Simulation summary

With HSE06, we obtain for SrAgGa6 (P4/mmm) a ΔHf of -0.3 eV per atom.

With r2SCAN0, we obtain for neutral antisite Se on the Pb sublattice in Mg1 Pb1 S1 Se1 (P6̄m2, no. 187) (32-atom cell) a calculated largest Eg near the Fermi energy of 1.932 eV and a calculated energy gap between occupied and unoccupied states of 1.932 eV.

With r2SCAN+rVV10, we obtain for corundum-type indium oxide (R3̄c, no. 167) a calculated largest Eg near the Fermi energy of 1.825 eV and a calculated energy gap between occupied and unoccupied states of 1.825 eV. In experiments on it, the optical gap is 3.7 eV (corundum (α)).

Calculations on a 2D sheet of Mo4 S8 Se2 Ti1 (Cm, no. 8) (1 layer) with HSE03 (remark: doubtful: the gap is so narrow that the bands may be crossed or inverted) yield a calculated energy band gap of 0.1 eV.

Calculations on an Ag substitutional on vanadium in 1T-vanadium disulfide (P3̄m1, no. 164) (1 in 9) with rVV10 yield an electronic DOS in a window of about ±0.4 eV centered on the Fermi energy of 0.690 states/eV per atom, a DOS spin polarization near EF of 28.01 %, a net magnetic moment of the simulation cell (spin only) of 5.931 μ_B and a maximum local spin moment of 0.909 μ_B.

With r2SCAN+D3(BJ), we obtain for ordered Zr₀.₅Ti₀.₅S₂ (P1̄, no. 2) a volume of 21 Å³/atom.

Calculations on La2 P3 Pd4(100) (I4̄m2, no. 119) (8.3 Å film) with HSE06 yield a work function φ of 3.9 eV.

With PBEsol, we obtain for the (001) surface of NaInSi2O6 (C2/c) (7.7 Å film) a surface energy of 1.3 J/m².

With HSE06, we obtain for Pt12 Sc1 Sn3 (P4/mmm, no. 123) an electronic DOS in a window of about ±0.4 eV centered on the Fermi energy of 0.347 states/eV per atom.

Calculations on an Au substitutional on Pt in Ba1 Pt2 Zn4 (P4₂/mnm, no. 136) (1 in 8) with PBEsol yield an electronic DOS in a window of about ±0.4 eV centered on the Fermi energy of 0.309 states/eV per atom.

With SevenNet-l3i5+D3(BJ) (machine-learned potential), we obtain for Al3 Rh1 S6(112̄0) (R3̄, no. 148) (6.0 Å film) a surface energy of 0.8 J/m².

Calculations on a Bi substitutional on Te (site 5 of 5) in Se5 Sn1 Te5 Zr4 (P3m1, no. 156) (1 in 15) with rVV10 yield an electronic DOS in a window of about ±0.4 eV centered on the Fermi energy of 0.398 states/eV per atom.

With optPBE-vdW, we obtain for the (010) surface of Ba3In2Bi4 (C2/m) (9.8 Å film) (remark: doubtful: it includes the strain energy of another functional's geometry) a surface energy of 0.6 J/m².

Calculations on Nb substituting for W in HfW4O12 (I4/mmm) (1 in 16) with r2SCAN yield a substitution energy of -2.4 eV.

Calculations on As1 B4 In4 P2 Sb5 (Fmm2, no. 42) with PET-OMAD-S (machine-learned potential) yield a ΔHf of 0.2 eV per atom.

With HSE06, we obtain for a Bi substitutional on Te (4-fold site) in Ca2 Cl2 Ni1 O10 Te4 (P1̄, no. 2) (1 in 8) a calculated largest Eg near the Fermi energy of 2.125 eV, a calculated energy gap between occupied and unoccupied states of 2.125 eV, a net magnetic moment of the simulation cell (spin only) of 3 μ_B and a maximum local spin moment of 1.717 μ_B.

Calculations on Cs1 F3 Na2(010) (Immm, no. 71) (11.4 Å film) with LDA yield an E_vac − E_CBM of 1.4 eV.

Calculations on a neutral Si vacancy in Si2 Ta1 Zr3 (Fmm2, no. 42) (36-atom cell) with PBEsol yield an electronic DOS in a window of about ±0.4 eV centered on the Fermi energy of 0.554 states/eV per atom.

With r2SCAN+D3(BJ)-ATM, we obtain for the (11-20) surface of YAgAl (P-6m2) (11.4 Å film) (remark: doubtful: the cells may differ in a second way, such as a distortion that only some of them made, so their differences needn't come from the stated change) a surface energy of 1.5 J/m².

Calculations on Co1 Cr1 I1 Li1 O6 (R3, no. 146) with PBEsol yield a CBM effective mass of 2.81 m0.

Calculations on an Al substitutional on Ni in Hf1 Ni1 P2 (P4/nmm, no. 129) (1 in 8) with PET-OMat-S (machine-learned potential) yield a substitution energy of 0.6 eV.

Calculations on an Ag substitutional on Cu (12-fold site) in Cu4 Hf3 Si2 (P6̄2m, no. 189) (1 in 12) with HISS yield an electronic DOS in a window of about ±0.4 eV centered on the Fermi energy of 0.248 states/eV per atom.

With r2SCAN+rVV10, we obtain for Al4Si4Te3Se (Pm) a volume of 26 Å³/atom.

With PET-MAD-S 1.6 (machine-learned potential), we obtain for a neutral Sn vacancy (site 1 of 4) in Ge5 Sn2 (P1, no. 1) (28-atom cell, Sn-rich) a formation energy of 2.1 eV.

With r2SCAN, we obtain for As2 Cs2 K1 Na1 Rb2 (P3m1, no. 156) a volume of 40 Å³/atom.

With HSE06, we obtain for Ca1 La4 Zn5 (P4/mmm, no. 123) an electronic DOS in a window of about ±0.2 eV centered on the Fermi energy of 0.729 states/eV per atom.

With r2SCAN+SOC, we obtain for Al2 Nb1 Rh1 Ru2(110) (P4mm, no. 99) (4.3 Å film) (remark: doubtful: it includes the strain energy of another functional's geometry) a surface energy of 2.3 J/m².

Calculations on barium zirconate(101̄0) (R3̄c, no. 167) (5.1 Å film) with HSEsol yield a calculated lowest direct bandgap of 4.286 eV. In experiments on bulk BaZrO3 (cubic perovskite, Pm-3m), the smallest direct gap is 4.89 eV (UV-visible transmittance).

Calculations on B1 N1 U1 (Cmcm, no. 63) with optPBE-vdW (remark: doubtful: it includes the strain energy of another functional's geometry) yield a ΔHf of -1.2 eV per atom.

With LDA, we obtain for yttrium monoxide (R3̄m, no. 166) (remark: doubtful: it includes the strain energy of another functional's geometry) a ΔHf of -3.3 eV per atom.

Calculations on S3 Sn1 Sr2 (C2/c, no. 15) with SG4 (remark: doubtful: it includes the strain energy of another functional's geometry) yield a ΔHf of -1.5 eV per atom.

Calculations on a Hg substitutional on Zn in Al2 Ca1 Mg1 Zn2 (P3̄m1, no. 164) (1 in 12) with PBEsol yield a substitution energy of -0.3 eV.